Simulation summary

hexagonal Na3 P2 Sb1 Sr3 in P-62m, no. 189 was studied in DFT (PBEsol), where its ΘD (elastic) equals 308.6 K.

Within DFT (PBEsol), rhombohedral Ba1 La2 O6 Ti1 in R3, no. 146 is found to have a conduction-band effective mass of 2.64 m_0.

Within AM05, tetragonal ordered Mg0.75Zn0.25Se in P4/mmm, no. 123 is found to have a calculated energy gap of 0.5 eV.

tetragonal Cu1 Na2 S4 Sb1 in I-42m, no. 121 was studied in DFT (r2SCAN) (remark: without LO-TO splitting), where its highest optical phonon frequency at Γ equals 348 cm^-1.

orthorhombic Ag5 Al4 La2 Pt1 in Cmmm, no. 65 was studied in DFT (PBEsol), where its average DOS within approximately ±0.4 eV of the Fermi level equals 0.577 states/eV per atom, its shear modulus (VRH average) equals 38.45 GPa, its polycrystalline Young's modulus (Hill) equals 102.0 GPa, its highest phonon frequency at q = 0 for the cell used in the calculation equals 313.2 cm^-1, its mixing enthalpy with respect to P6/mmm LaAg3Al2 and P6/mmm LaPt3Al2 equals 11.81 meV per atom and its Poisson's ratio νH in the Hill approximation equals 0.327.

cubic Co1 Ni3 Si8 in Pm-3m, no. 221 (-2.25% uniaxial deformation along [110]) was studied in hybrid DFT (HSE06), where its average DOS within approximately ±0.4 eV of the Fermi level equals 0.105 states/eV per atom.

Within DFT (PBEsol), cubic Mn3 V1 in Pm-3m, no. 221 is found to have a K0 of 274 GPa.

Cr3MnIn2 in P4mm was studied in DFT (PBEsol) (remark: doubtful), where its isotropic aggregate VS equals 2.902 km s⁻¹ and its ΘD (elastic) equals 391.0 K.

Nb2CSb MAX phase in P63/mmc, no. 194 was studied in DFT (LDA), where its volume equals 15 Å³/atom.

Within SevenNet-l3i5 (machine-learned potential), orthorhombic Au1 Cu1 Pd4 Sn2 in Amm2, no. 38 is found to have a volume of 17 Å³/atom.

trigonal F6 Nb1 Zn1 in P312, no. 149 (at p = 20 GPa) was studied in MS1, where its average DOS within approximately ±0.2 eV of the Fermi level equals 1.107 states/eV per atom.

K3AuC4N4 in R3c was studied in PET-OMat-S (machine-learned potential), where its shear modulus (VRH average) equals 2.54 GPa, its polycrystalline Young's modulus (Hill) equals 7.29 GPa, its stiffness matrix element C11 equals 25.31 GPa, its stiffness matrix element C12 equals 23.25 GPa, its stiffness matrix element C13 equals 12.93 GPa and its stiffness matrix element C33 equals 25.09 GPa.

Within PBEsol+SOC, trigonal S3 Sc2 Y1 in P-3m1, no. 164 is found to have a calculated energy gap of 0.0 eV.

tetragonal Cu1 Hf1 in P4/nmm, no. 129 was studied in DFT (PBEsol), where its lowest zone-center optical phonon frequency (negative if imaginary) equals 122.3 cm^-1.

Within DFT (PBEsol), monoclinic S1 Sc3 Se1 in P2/m, no. 10 (cell parameters taken from In3SeS) is found to have a lowest zone-center optical phonon frequency (negative if imaginary) of 76.56 cm^-1.

Within rSCAN, cubic Mo1 Ru1 Ti2 in Fm-3m, no. 225 is found to have an average DOS within approximately ±0.2 eV of the Fermi level of 0.926 states/eV per atom and a mean Fermi velocity ⟨vF⟩ of 4.847 10⁵ m/s.

Within DFT (PBEsol), orthorhombic Co3 Ru3 Ta2 in Fmmm, no. 69 is found to have a longitudinal sound velocity vl (polycrystalline) of 5.910 km s⁻¹, an isotropic aggregate VS of 3.187 km s⁻¹ and a ΘD (elastic) of 450.1 K.

Within DFT (PBEsol), hexagonal C2 Mo1 N2 Zr3 in P-6m2, no. 187 is found to have a volume of 11 Å³/atom.

Within DFT (PBEsol), Pb5C4Ge in I-4m2 (+1% biaxial strain in the (001) plane) is found to have a lowest zone-center optical phonon frequency (negative if imaginary) of 29.22 cm^-1.

Ga2O3 in R-3 was studied in r2SCAN+D3(BJ)-ATM, where its volume equals 10 Å³/atom. Measurements on Ga2O3 (C2/m) find a volume of 10.44 Å³/atom (273 K, diffraction).

Within DFT (r2SCAN), rhombohedral Ta4 V1 in R-3m, no. 166 is found to have an average DOS within approximately ±0.2 eV of the Fermi level of 1.404 states/eV per atom, a free-carrier plasma energy averaged over all directions of 6.859 eV, an ab-plane unscreened plasma frequency of 6.789 eV, a c-axis Drude plasma frequency of 6.995 eV, a ρ0λ averaged over transport directions of 5.318 10⁻¹⁶ Ω m² and a basal-plane ρλ of 5.372 10⁻¹⁶ Ω m².

tetragonal Al4 Ni5 Si1 in P4/mmm, no. 123 was studied in PBEsol+DMFT, where its calculated energy gap equals 0.0 eV.

Cd1 Te1 (-0.5% uniaxial deformation along [111]) was studied in rMS-RPBEl, where its calculated smallest valence-to-conduction band gap at the same k-point equals 0.838 eV. When unstrained Cd1 Te1 (β, F-43m) is measured, the band gap is 1.44 eV (300 K).

rhombohedral Ag3 Bi2 K3 in R-3m, no. 166 was studied in DFT (r2SCAN), where its volume equals 32 Å³/atom.